We ran DFT-r2SCAN on tetragonal Co1 Ni2 Pt1 W2 (P4mm, No. 99) and found that its bulk modulus K is 255 GPa.
When tetragonal Ce2 Pt4 Sn3 Zn1 (P-4m2, No. 115) (-0.75% biaxial strain in the (110) plane) is calculated with DFT-PBEsol, the lattice parameter a is 4.428 Å, the c lattice constant is 10.66 Å, the ρ_calc is 11.78 g/cm³, the mean nearest-neighbor separation is 2.733 Å, the minimum first-shell coordination distance d_min of Sn is 2.548 Å and the distance from tin to the furthest atom in its first coordination sphere is 2.630 Å.
We ran DFT-HSE06 on rock-salt GaP (Fm-3m, No. 225) and found that its volume is 16.7 Å^3/atom. Measurements on GaP (F-43m) find a volume of 20.24 Å³/atom (diffraction).
When orthorhombic C4 Hf1 Si3 (Amm2, No. 38) is calculated with DFT-r2SCAN, the volume is 11.7 Å^3/atom.
When Fe3Pt2Ni3 (P-4m2) is calculated with SevenNet-l3i5 (machine-learned potential), the volume is 12.3 Å^3/atom.
When tetragonal Co2 Fe1 Sn1 (P4/mmm, No. 123) is calculated with SevenNet-0 (machine-learned potential) (remark: doubtful: it relaxed to a cell whose proportions differ from the given one's by over 8%), the elastic modulus C44 is 72.93 GPa, the Poisson's ratio (Voigt–Reuss–Hill average) is 0.349, the polycrystalline P-wave velocity is 5.198 km s⁻¹, the transverse acoustic velocity vT in polycrystalline form is 2.506 km s⁻¹ and the Debye temperature from elastic constants is 354.4 K.
We ran DFT-PBEsol on tetragonal Ag1 Cu2 Ni2 (I4mm, No. 107) and found that its ρ_calc is 9.727 g/cm³, its mean nearest-neighbor separation is 2.476 Å, its lattice parameter a is 2.620 Å, its c lattice constant is 17.52 Å and its average Ni-site bond length (12 nearest neighbors) is 2.533 Å.
When K2HfHF5 (Amm2) (at 16 GPa) is calculated with DFT-HSE06 (remark: doubtful: two programs disagree under PBEsol), the distance from fluorine to the furthest atom in its first coordination sphere is 2.457 Å.